Computed values

Task: estimate the PBE result for a neutral zirconium-on-tungsten antisite (ZrW) in C15 ZrW2 (24-atom host supercell).
Answer: density of states within about 0.4 eV of the Fermi level 0.581 states/eV per atom

Q: What does PBEsol give for the (0001) surface of Nb2WMo2 in R-3m (4.6 Å film)?
A: The mean distance to the nearest neighbour is 2.490 Å, the distance between the film's outermost nuclei is 3.167 Å and the shortest distance between two atoms is 2.428 Å.

Task: estimate the WC result for the hexagonal NiTe (10-10) surface (10.3 Å thick layer).
Answer: density of states within about 0.2 eV of the Fermi level 0.647 states/eV per atom

Task: estimate the LDA result for the (001) surface of ZrTiO4 in I41/a (7.8 Å film).
Answer: surface energy 1.4 J/m2

Task: estimate the PBEsol result for a silicon substitutional (SiC) in a sheet of C (1 out of 32).
Answer: lattice constant a 2.481 Å, height between the outermost atoms 1.242 Å, mean distance from the doped site to its 3 nearest neighbours 1.755 Å and change in area per atom 1.592 %

Task: estimate the PBE result for iron on the cobalt site (FeCo) (site 1 of 4) in RuCo in No. 156 (25% Fe-doped) (remark: doubtful).
Answer: density of states within about 0.4 eV of the Fermi level 1.182 states/eV per atom, spin polarisation near the Fermi level -7.64 %, net spin moment of the cell 3.171 μB and largest spin moment on one atom 1.447 μB

Task: estimate the PBE result for Pb4GeSeTe4 in No. 160 (remark: doubtful).
Answer: mean electron mass 0.13 m_e

Q: What does LAK give for the CaZn2P2 (11-20) surface in No. 164 (8.0 Å thick layer)?
A: The electron affinity is 2.7 eV.

Task: estimate the vdW-DF2 result for a neutral strontium vacancy (VSr) in SrTiO3 in No. 38 (40-atom host supercell, chemical potentials taken from the elemental phases) (remark: doubtful: it includes the strain energy of another functional's geometry).
Answer: defect formation energy 8.4 eV

Q: What does PBE give for the ordered Si0.5Ge0.5 (11-20) surface in No. 166 (H-terminated 4.0 Å slab)?
A: The ionization energy is 5.0 eV.

Task: estimate the r2SCAN result for the TiNbRu2 (110) surface in No. 123 (6.5 Å thick layer) (remark: doubtful: it includes the strain energy of another functional's geometry).
Answer: surface energy 2.4 J/m2

Task: estimate the PBE result for the Y2C electride (11-20) surface in No. 166 (5.4 Å thick layer).
Answer: density of states within about 0.2 eV of the Fermi level 1.212 states/eV per atom

Task: estimate the SevenNet-l3i5 (machine-learned potential) result for CuCo4AlSe8 in F-43m.
Answer: bulk modulus 84 GPa

Q: What does AM05 give for the wurtzite AlSb (10-10) surface (3.8 Å thick layer)?
A: The theoretical smallest direct gap is 2.090 eV.
When bulk AlSb (phase not stated) is measured, the smallest direct gap is 2.3 eV (298 K, at zone centre).

Task: estimate the PBEsol result for ordered ZnS0.5Se0.5 in No. 8.
Answer: lattice constant a 14.39 Å, lattice constant b 3.878 Å, lattice constant c 6.714 Å, density 4.844 g/cm³, mean distance to the nearest neighbour 2.352 Å and β of the conventional cell 117.8 °

Task: estimate the PBEsol result for YGa3 in No. 194.
Answer: volume 19 Å³/atom

Q: What does LDA give for an ultrathin sheet of YCl in No. 166 (1-layer slab)?
A: The density of states at the Fermi level is 1.921 states/eV per atom.

Q: What does PBEsol+U give for the NaCuO2 (100) surface in No. 12 (8.6 Å thick layer) (remark: doubtful: it includes the strain energy of another functional's geometry)?
A: The surface energy is 0.3 J/m2.

Q: What does PET-OMAD-S (machine-learned potential) give for Mo2WO9 in No. 164?
A: The bulk modulus is 221 GPa.

Q: What does WC give for Co in Fm-3m?
A: The density of states within about 0.4 eV of the Fermi level is 1.078 states/eV per atom, the spin polarisation near the Fermi level is -68.58 % and the largest spin moment on one atom is 1.720 μB.
As measured, Co (cubic close-packed (fcc), nanocrystalline, Fm-3m) has an ordered moment of 1.8 μB (film, 21.6 nm, for Co, 300 K, SQUID magnetometry).

Q: What does LDA give for the neutral platinum self-interstitial (Pt(i)) in PtGe2 in No. 58 (supercell of 24 atoms, under platinum-rich conditions) (remark: doubtful: it includes the strain energy of another functional's geometry)?
A: The defect formation energy is 0.6 eV.

Q: What does PBEsol give for a neutral O interstitial in In2AlGaO6 in R3 (40-atom cell, from the pure elements)?
A: The defect formation energy is 2.1 eV.

Task: estimate the HSEsol result for As substituting for Te in InTe in P63/mmc (1 in 16).
Answer: theoretical gap between filled and empty levels 0.000 eV

Q: What does PBE give for the TaNbCTe (100) surface in No. 44 (4.8 Å thick layer)?
A: The mean distance to the nearest neighbour is 2.260 Å, the distance between the film's outermost nuclei is 4.580 Å and the shortest distance between two atoms is 1.668 Å.